superlattice built from repeated rutile TiO₂/SnO₂ (100) bilayers, 1 and 1 cation planes in turn, stress-free, space group Cmm2, the ideal rutile cell's axes
functional: DFT (PBEsol)
remark: not checked against measurements
lattice parameter a: 4.696 Å
lattice parameter b: 4.696 Å
cell parameter along the c axis: 3.077 Å
unit-cell volume per formula unit (V/Z): 33.93 Å^3
largest deviation of α, β or γ from 90°: 0.5 degrees

fcc ScH₂
functional: r2SCAN meta-GGA
lattice parameter a: 4.763 Å
expt.: a = 4.783 Å (fluorite type)

perovskite modification of SrSnO₃, (001)-oriented film under +3% biaxial strain, Pnma phase, pseudocubic axes with a ≤ b
functional: DFT (PBEsol)
remark: not checked against measurements
lattice parameter a: 4.166 Å
lattice parameter b: 4.166 Å
cell parameter along the c axis: 3.959 Å
unit-cell volume per formula unit (V/Z): 68.69 Å^3
average bond angle at anions shared by neighboring octahedra: 155.8 degrees

w-GaN:La with La at 4.17% of cation sites, 0 GPa, Ga₄₆La₂N₄₈ quasirandom supercell, single configuration
functional: r2SCAN+rVV10
remark: not checked against measurements
lattice parameter a: 3.210 Å
unit-cell edge c: 5.219 Å

vacancy-compensated Be-doped Pca2₁ ZrO₂, Be on 3.12% of cation sites and vacancies on 1.56% of O sites, 0 GPa, Zr₃₁BeO₆₃ quasirandom supercell, single configuration
functional: DFT-LDA
remark: not checked against measurements
lattice parameter a: 5.208 Å
lattice constant b: 5.034 Å
unit-cell edge c: 5.025 Å

a (110) superlattice of rock-salt SrO and BaO, 1 and 1 cation planes in turn, stress-free, space group P4mm, pseudocubic axes a ≤ b
functional: DFT (PBEsol)
remark: not checked against measurements
lattice parameter a: 5.303 Å
lattice parameter b: 5.303 Å
cell parameter along the c axis: 5.391 Å
unit-cell volume per formula unit (V/Z): 37.90 Å^3

rutile-structured TiO₂ with 2 aluminum substituted for titanium and 1 missing oxygen atom per 16 formula units, lowest arrangement found, (110) film at -2% biaxial strain, space group Fmm2, the ideal rutile cell's axes a ≤ b
functional: DFT (PBEsol)
remark: not checked against measurements; the rutile cell can't hold a distortion that may lower it; for one orientation of the dopants
lattice parameter a: 4.576 Å
lattice parameter b: 4.576 Å
cell parameter along the c axis: 2.874 Å
unit-cell volume per formula unit (V/Z): 30.05 Å^3
largest deviation of α, β or γ from 90°: 3.3 degrees

anatase TiO₂:Ga,Ta (1 Ga and 1 Ta at Ti sites, 8-formula-unit cell), most stable configuration found, cell and ions fully relaxed, P4̄2m symmetry, ideal anatase axes (a ≤ b)
functional: DFT (PBEsol)
remark: not checked against measurements
lattice parameter a: 3.774 Å
lattice parameter b: 3.774 Å
cell parameter along the c axis: 9.717 Å
unit-cell volume per formula unit (V/Z): 34.60 Å^3

polar orthorhombic (Pca21) HfO2 with Nb on 12.5% of the cation sites and N on 6.25% of the anion sites, stress-free, one quasi-random Hf28Nb4O60N4 cell
functional: DFT-LDA
remark: not checked against measurements
lattice parameter a: 5.173 Å
lattice constant b: 4.960 Å
unit-cell edge c: 4.991 Å

180-degree domain wall lying in the (100) plane of tetragonal PbTi₀.₉₁₇Zr₀.₀₈₃O₃, one random 180-site configuration
functional: r2SCAN+rVV10
a (single domain): 3.899 Å
unit-cell parameter c in the single-domain state: 4.195 Å

intermetallic LiPtAl₂ (space group Fm3̄m)
functional: r2SCAN meta-GGA
lattice parameter a: 6.049 Å
expt.: a = 5.991 Å (diffraction)

wurtzite AlN co-doped with Mg (25% of cation sites) and Sn (25% of cation sites), 0 GPa, Al₂₄Mg₁₂Sn₁₂N₄₈ quasirandom supercell, single configuration
functional: DFT-LDA
remark: not checked against measurements
lattice parameter a: 3.242 Å
unit-cell edge c: 5.180 Å